Computed values

[GFN1-xTB (tight binding)] SnZrNb2S8 in P3m1 (remark: doubtful: it relaxed to a cell whose proportions differ from the given one's by over 8%; without LO-TO splitting): highest-frequency Γ mode without LO–TO splitting = 364 cm^-1
[r²SCAN] ScAlAs₂ in P4/mmm: mean Fermi speed = 6.426 10⁵ m/s
[PET-OMAD-S (machine-learned potential)] K₂AgBi in Cmcm, +1.5% uniaxial strain along [100]: cell volume per atom = 34.9 Å3/atom; vs observed: unstrained K2AgBi (C2221): volume = 35.01 Å³/atom (diffraction)
[LDA] PdNi₇ in P2/m, +1.5% biaxial strain in the (001) plane: N(E) within ~0.2 eV of E_F = 1.725 states/eV per atom, spin polarization near the Fermi level = -79.33 %, maximum spin magnetic moment on a single atom = 0.662 μ_B
[MACE-MPA-0 (machine-learned potential)] ordered MgS₀.₅Se₀.₅ in P4/mmm, +0.75% uniaxial strain along [110] (remark: without LO-TO splitting): highest-frequency Γ mode without LO–TO splitting = 256 cm^-1
[LDA] ReMoSSe₃ in P3m1: computed energy gap = 0.00 eV
[PBE0] V₂O₅ in P1̄: computed energy gap = 4.12 eV; vs observed: V2O5 (Pmmn): optical gap = 2.31 eV (powder, diffuse reflectance)
[HSE06@PBE] ZrSSe, atomically thin sheet: computed minimum vertical band gap = 1.582 eV
[PBE] Nb7Ni6 in R-3m, +1% biaxial strain in the (0001) plane: lattice strain perpendicular to the (0001) planes = -0.768 %
[r2SCAN+rVV10] ordered WS₀.₅Se₀.₅Te in P3m1, at 2 GPa: lattice parameter a = 3.362 Å, c lattice constant = 13.12 Å, density ρ = 9.491 g/cm^3, average nearest-neighbor distance = 2.557 Å, shortest center-to-vertex distance in the W coordination polyhedron = 2.432 Å, distance from tungsten to the furthest atom in its first coordination sphere = 2.711 Å
[LDA] HfW₂S₃Se₃, atomically thin sheet (remark: doubtful): ionization potential (IP) = 5.81 eV
[LDA] PbMgSe₂ in P6̄m2, on the lattice of PbCdSe2 (remark: doubtful): N(E) within ~0.2 eV of E_F = 0.323 states/eV per atom
[optB88-vdW] AgCrSeTe in R3m: cell volume per atom = 27.7 Å3/atom
[GFN1-xTB (tight binding)] Al₃P₂As in C222₁: total energy with respect to the I4̄m2-ordered phase = -6.277 meV per atom
[LDA] ordered Sn₀.₂₅Ge₀.₇₅ in P3m1, -0.8% biaxial strain in the (0001) plane: N(E) within ~0.2 eV of E_F = 0.067 states/eV per atom, strain energy = 1.549 meV per atom, ⟨σ_∥⟩ (tension positive) = -1.240 GPa
[PBEsol] K2TaNbO6 in P4/mmm: density ρ = 5.864 g/cm^3, average nearest-neighbor distance = 2.157 Å, lattice parameter a = 3.988 Å, c lattice constant = 7.977 Å, closest interatomic contact involving niobium = 1.992 Å
[PBE] La₃RuAl₂O₉ in P4/mmm: N(E) within ~0.4 eV of E_F = 0.186 states/eV per atom
[PBE] Pd3AgCu2Sn2 in Pm, -0.8% biaxial strain in the (001) plane: lattice parameter a = 4.980 Å, lattice parameter b = 4.521 Å, c lattice constant = 5.779 Å, density ρ = 10.10 g/cm^3, average nearest-neighbor distance = 2.743 Å, shortest center-to-vertex distance in the Cu coordination polyhedron = 2.728 Å
[PBEsol] GaAl5P6 in Cm, +2% biaxial strain in the (100) plane: cell volume per atom = 20.8 Å3/atom
[PBE] RuAl in P6̄m2: N(E) within ~0.2 eV of E_F = 0.543 states/eV per atom, mean Fermi speed = 6.118 10⁵ m/s
[PET-OMat-S (machine-learned potential)] PbGa₂H₂ in P3̄m1: lowest optical phonon frequency at Γ (imaginary shown as negative) = -68.02 cm^-1
[PBEsol] ordered PbS₀.₅Se₀.₅, atomically thin sheet, -1.5% biaxial strain in its plane: strain energy = 5.753 meV per atom, mean normal membrane stress (tension positive) = -1.397 N/m
[PBE+rVV10L] FeNbSe₄ in Cm, +1% biaxial strain in the (100) plane, other dimensions held: density of states at the Fermi level = 0.322 states/eV per atom
[r²SCAN] ordered MgS₀.₆Se₀.₄ in I4̄m2 (remark: doubtful): hole effective mass m_h* harmonically averaged over directions = 1.195 m_0
[PBE] Ruddlesden-Popper Ba2PbO4 in I4/mmm, +3.6% shear strain between [001] and [110] (remark: doubtful): shortest center-to-vertex distance in the Ba coordination polyhedron = 2.546 Å, distance from barium to the furthest atom in its first coordination sphere = 2.546 Å
[r²SCAN] CaCu₂P₂ in I4/mmm: heat of formation = -0.65 eV/atom
[rev-vdW-DF2] ordered Sn₀.₂₅Ge₀.₇₅Se₀.₇₅Te₀.₂₅ in Pm, +1.5% uniaxial strain along [010]: hole effective mass m_h* harmonically averaged over directions = 0.302 m_0, strain energy = 0.809 meV per atom, uniaxial tensile stress (negative in compression) = 0.675 GPa
[MACE-MPA-0 (machine-learned potential)] Ti₃C₂Ge in P6₃/mmc, +0.75% biaxial strain in the (0001) plane: strain energy = 1.837 meV per atom, ⟨σ_∥⟩ (tension positive) = 3.123 GPa
[GFN1-xTB (tight binding)] Ti2SSe3 in P3m1 (remark: doubtful: it relaxed to a cell whose proportions differ from the given one's by over 8%): N(E) within ~0.2 eV of E_F = 0.716 states/eV per atom
[PBE] TiNbSi₂ in Immm, +0.5% biaxial strain in the (001) plane: N(E) within ~0.2 eV of E_F = 0.478 states/eV per atom, mean Fermi speed = 5.383 10⁵ m/s, strain energy = 0.415 meV per atom, ⟨σ_∥⟩ (tension positive) = 0.885 GPa
[PET-OMAD-S (machine-learned potential)] Ga4Al4NP7 in Cm: cell volume per atom = 19.0 Å3/atom
[PBE] IrNiGeSi in Pm, -0.75% biaxial strain in the (001) plane: cell volume per atom = 14.2 Å3/atom